DFT results

Task: estimate the HSE result for GaAlSb2 in R3m.
Answer: highest Γ-point phonon frequency without LO–TO splitting (HSE06) 324 cm^-1, Raman scattering efficiency of the strongest peak in the 150–450 cm⁻¹ range (HSE06) 3421.8 10⁻⁹ per cm and steradian, sum of HSE06 scattering efficiencies of all Raman peaks from 150 to 450 cm⁻¹ excluding longitudinal optical phonons 6962.3 10⁻⁹ per cm and steradian, integrated intensity of the strongest Raman peak between 150 and 450 cm⁻¹ relative to the whole spectrum (HSE06) 48 % and HSE06 frequency of the most intense Raman mode in the 150–450 cm⁻¹ range 218 cm^-1

Task: estimate the r²SCAN result for Cd2ZnSe3 in Cmc21.
Answer: computed E_gap 1.31 eV
When Cd2ZnSe3 (alloy, P63mc) is measured, the band gap is 1.99 eV (295 K, photoluminescence).

Task: estimate the r²SCAN result for SiPN3 in P21.
Answer: computed Kane energy parameter of the lowest vertical band-to-band transition 0.60 eV

Q: What does r²SCAN give for the (10-2) surface of NaVO2(SeO4)·H2O in P21/c?
A: The γ_surf is 0.22 J m⁻².